Simulation summary

At the PET-OMat-S+D3(BJ) (machine-learned potential) level, NOF (P2_12_12_1, no. 19) shows a V/N of 15.7 Å³/atom.
At the HISS+SOC level, AgGa4AlTe8 (P-42m, no. 111) shows a V/N of 31.2 Å³/atom.
At the HSE06 hybrid DFT level, Ti4N3 (Cmmm) (-0.75% uniaxial strain along [010]) shows a V/N of 10.5 Å³/atom.
At the rSCAN level, B2 VRu (-1% biaxial strain in the (111) plane) shows a V/N of 13.2 Å³/atom. In experiments on unstrained VRu (Pm-3m), the volume is 13.37 Å³/atom (diffraction).
According to DFT-LDA, CaO (P6_3/mmc, no. 194) (+1.5% biaxial strain in the (0001) plane) has a V/N of 13.3 Å³/atom. Experiment gives unstrained CaO (Fm-3m) a volume of 13.94 Å³/atom (298 K, diffraction).
According to DFT (PBEsol), FePd3 (R-3m, no. 166) has a V/N of 14.0 Å³/atom.
According to r2SCAN meta-GGA, changchengite (IrBiS) has a V/N of 19.7 Å³/atom.
At the PET-OMat-S (machine-learned potential) level, NbPd4 (I4/m, no. 87) shows a V/N of 15.6 Å³/atom.
At the PET-MAD-S 1.6 (machine-learned potential) level, CaAgMgSi2 (I-4m2) shows a V/N of 19.9 Å³/atom.
At the HSE06+D3(BJ) level, HfTe3 (P2_1/m, no. 11) shows a V/N of 26.8 Å³/atom.
According to r2SCAN-L, Ba2HgO2Cl2 (C2/m) has a V/N of 24.7 Å³/atom.
At the r2SCAN+D3(BJ)-ATM level, SrAg2GaSi (C2, no. 5) shows a V/N of 21.0 Å³/atom.